Calculated properties

Sr2FeNbO6 in P4/mmm
functional: DFT (PBEsol)
remark: doubtful
ΔHf: -2.60 eV per atom

BaAg2ZrTe4 in Cmm2
functional: PET-OMAD-S (machine-learned potential)
ΔHf: -0.68 eV per atom

Ag3PS3 in R3c
functional: r2SCAN meta-GGA
ΔHf: -0.17 eV per atom

MgCdSSe in Pmm2
functional: DFT (PBE)
ΔHf: -0.97 eV per atom

InAl3O6 in R3
functional: revPBE
remark: doubtful: it includes the strain energy of another functional's geometry
ΔHf: -2.46 eV per atom

CaB3C3 in R3m
functional: DFT (PBE)
remark: doubtful: it includes the strain energy of another functional's geometry
ΔHf: -0.01 eV per atom

MnSi in P63/mmc
functional: DFT (PBEsol)
remark: doubtful: it includes the strain energy of another functional's geometry
ΔHf: 0.34 eV per atom
experiment: MnSi (P213): formation enthalpy = -14.48 kcal/mol (298 K)

ordered TaGa0.5Al0.5 in Cmmm
functional: DFT (PBEsol)
remark: doubtful: it includes the strain energy of another functional's geometry
ΔHf: -0.18 eV per atom

In3GaSe2S2 in R3m
functional: DFT-LDA
remark: doubtful: it includes the strain energy of another functional's geometry
ΔHf: -0.58 eV per atom

LuInSi2O7 in C2
functional: r2SCAN meta-GGA
ΔHf: -2.99 eV per atom

Ba2ZrTiO6 in P4mm
functional: rSCAN
remark: doubtful: it includes the strain energy of another functional's geometry
ΔHf: -3.50 eV per atom

AgTlTe2 in I-4m2
functional: DFT (PBEsol)
ΔHf: -0.01 eV per atom
experiment: formation enthalpy = -71.51 kJ/mol, or -0.1853 eV/atom (298 K, EMF)

HfSiO4 in F-43m
functional: DFT (PBEsol)
ΔHf: -3.09 eV per atom
experiment: HfSiO4 (hafnon (zircon structure), I41/amd): formation enthalpy = -2050.6 kJ/mol, or -3.5422 eV/atom (298 K, drop solution calorimetry)

Tl2ClI in P4/mmm
functional: DFT (PBE)
ΔHf: -0.87 eV per atom

In2B2SbAs2P in Pmm2
functional: PET-OMat-S (machine-learned potential)
ΔHf: 0.24 eV per atom

MnCoB2 in I-4m2
functional: SevenNet-l3i5 (machine-learned potential)
ΔHf: -0.42 eV per atom